With DFT (PBEsol), we obtain for CdIn2Se4 in C2 a unit-cell parameter a of 8.271 Å, a b-axis lattice constant of 11.54 Å, a c of 5.851 Å, a theoretical density of 5.531 g/cm^3 and a mean nearest-neighbor separation of 2.610 Å. Experimentally, CdIn2Se4 (tetragonal pseudocubic, P-42m) has a density of 5.54 g/cm³.
Calculations on monoclinic ordered WSe1.75Te0.25 in Cm (uniaxially strained by +0.8% along [010]) with PBE+D3(BJ) yield a unit-cell parameter a of 26.51 Å, a b-axis lattice constant of 3.334 Å, a c of 5.715 Å, a theoretical density of 9.533 g/cm^3, a mean nearest-neighbor separation of 2.550 Å and a d_min(W–first shell) of 2.531 Å.
Calculations on η-Cu2In with DFT (PBEsol) yield a unit-cell parameter a of 4.393 Å, a c of 5.270 Å, a theoretical density of 9.122 g/cm^3 and a mean nearest-neighbor separation of 2.569 Å. Experimentally, it has a = 4.27, c = 5.24 Å (NiAs type).
Calculations on hexagonal ordered In0.5Ga0.5S in P-6m2 (uniaxially strained by -1.2% along [0001]) with PBE+D3(BJ) yield a unit-cell parameter a of 3.733 Å, a c of 15.53 Å, a theoretical density of 4.405 g/cm^3, a mean nearest-neighbor separation of 2.441 Å, a d_min(Ga–first shell) of 2.382 Å and a longest center-to-vertex distance in the Ga coordination polyhedron of 2.448 Å.
Calculations on coesite (silicon dioxide) ((001) in-plane biaxial strain of -3%) with DFT (PBEsol) yield a unit-cell parameter a of 6.961 Å, a b-axis lattice constant of 12.07 Å, a c of 7.192 Å, a theoretical density of 3.002 g/cm^3, a mean nearest-neighbor separation of 1.609 Å and a d_min(O–first shell) of 1.586 Å. As measured, SiO2 (C2/c) has a = 7.146, b = 12.392, c = 7.178 Å (single crystal, single-crystal X-ray diffraction, on the paper's own axes). As measured, unstrained SiO2 (α tridymite, C2/c) has a density of 2270 kg/m³.
With DFT (PBEsol), we obtain for cubic LaFe2 in Fd-3m (without spin polarization) a unit-cell parameter a of 7.183 Å, a theoretical density of 8.982 g/cm^3 and a mean nearest-neighbor separation of 2.686 Å.
With r2SCAN meta-GGA, we obtain for hexagonal HfWN2 in P-6m2 a unit-cell parameter a of 3.150 Å, a c of 10.26 Å, a theoretical density of 14.71 g/cm^3, a mean nearest-neighbor separation of 2.196 Å, a d_min(W–first shell) of 2.166 Å and a longest center-to-vertex distance in the W coordination polyhedron of 2.256 Å.
Calculations on trigonal Cd5HgS3Te3 in P3m1 ((11-20) in-plane biaxial strain of +2%) with r2SCAN meta-GGA yield a unit-cell parameter a of 4.447 Å, a c of 22.08 Å, a theoretical density of 5.570 g/cm^3, a mean nearest-neighbor separation of 2.640 Å, a d_min(S–first shell) of 2.557 Å and a longest center-to-vertex distance in the S coordination polyhedron of 2.687 Å.
Calculations on HfZrO4 in I41/a (+3% biaxial strain in the (001) plane) with r2SCAN meta-GGA yield a unit-cell parameter a of 5.218 Å, a c of 10.29 Å, a theoretical density of 7.909 g/cm^3, a mean nearest-neighbor separation of 2.074 Å, a d_min(Hf–first shell) of 2.064 Å and a longest center-to-vertex distance in the Hf coordination polyhedron of 2.064 Å.
With DFT (PBEsol), we obtain for trigonal GaAl2PAs2 in P3m1 ((0001) in-plane biaxial strain of -1.2%) a unit-cell parameter a of 3.913 Å, a c of 9.770 Å, a theoretical density of 3.902 g/cm^3, a mean nearest-neighbor separation of 2.395 Å, a d_min(P–first shell) of 2.362 Å and a longest center-to-vertex distance in the P coordination polyhedron of 2.384 Å.
Calculations on tetragonal ThPd2Si2 in I4/mmm ((001) in-plane biaxial strain of +1.6%) with r2SCAN meta-GGA yield a unit-cell parameter a of 4.286 Å, a c of 9.850 Å, a theoretical density of 9.194 g/cm^3, a mean nearest-neighbor separation of 2.596 Å, a d_min(Si–first shell) of 2.369 Å and a longest center-to-vertex distance in the Si coordination polyhedron of 2.495 Å.
With r2SCAN meta-GGA, we obtain for double perovskite Ca2TiSiO6 a unit-cell parameter a of 7.413 Å, a theoretical density of 4.111 g/cm^3, a mean nearest-neighbor separation of 1.960 Å, a d_min(O–first shell) of 1.775 Å and a longest center-to-vertex distance in the O coordination polyhedron of 1.931 Å. Experimentally, Ca2TiSiO6 (Fm-3m) has a = 7.41 Å (298 K, synchrotron powder X-ray diffraction).